First-principles data

Formula	Symmetry	Case	observed	Method	Remark	Volume [Å³/atom]
trigonal BaSi2	P-3m1	+1.5% biaxial strain in the (0001) plane	unstrained BaSi2 (P-3m1): volume 25.20 Å³/atom (diffraction)	GGA-PBEsol	-	24.8
InV2C	P63/mmc, #194	-	-	DFT-LDA	-	12.8
ZnCs4P2	R-3m, #166	-1.6% biaxial strain in the (0001) plane	-	GGA-PBEsol	-	39.9
Ti3W2C5	P-6m2, #187	-	-	GGA-PBEsol	-	10.4
Re3S3Se2Te	Cm, #8	-	-	r2SCAN+rVV10	-	20.1
Pd3Nb	Fmmm, #69	-	Pd3Nb (I4/mmm): volume 15.01 Å³/atom (diffraction)	r2SCAN meta-GGA	-	15.3
GaInSc2N4	P3m1, #156	-0.8% uniaxial strain along [0001]	-	MACE-MPA-0+D3(BJ) (machine-learned potential)	-	13.7
GePtO4	I41md, #109	-	-	MS-B86bl	-	10.3
NiCaBa	P21/m, #11	-2% uniaxial strain along [100]	-	SevenNet-0 (machine-learned potential)	doubtful: it relaxed to a cell whose proportions differ from the given one's by over 8%	34.2
TaCo2In	Fm-3m	-	-	DFT-LDA	doubtful	13.6
Ta2HfW3	Cmmm	-	-	r2SCAN meta-GGA	-	17.2
Ga8P4As3Sb	P3m1	-	-	r2SCAN+rVV10	-	21.9
InGa4Sb5	R3m	at 4.5 GPa	-	HSE06 hybrid DFT	-	28.0
AgPt2Sc	P4/mmm, #123	-	-	PET-OMAD-S (machine-learned potential)	-	16.4
Al4CoRu2	R-3m, #166	-	-	r2SCAN meta-GGA	-	14.1
Al4AsS3	I4/mmm, #139	+2.4% uniaxial strain along [001]	-	HSE06 hybrid DFT	-	17.4
AlFeO4	P21/c, #14	-	-	CHGNet 0.3.0 (machine-learned potential)	not the ground state	9.7
CuPd	P-6m2, #187	-	CuPd (Pm-3m): volume 13.34 Å³/atom (diffraction)	AM05	-	13.1
Ta6C5	C2/m, #12	+1% biaxial strain in the (001) plane	-	r2SCAN+SOC	-	12.1
ZnLi2GeS4	I-42m, #121	-	ZnLi2GeS4 (Pc): volume 19.84 Å³/atom (296 K, diffraction)	r2SCAN meta-GGA	-	19.7
2H-vanadium diselenide	-	-	-	rVV10	-	21.1
SnCaTe2	P4/mmm, #123	-	-	r2SCAN meta-GGA	-	32.7
InCu2W	P4/mmm, #123	-	-	GGA-PBEsol	-	14.6
Sn2Te	P63/mmc, #194	-	-	GGA-PBEsol	-	29.4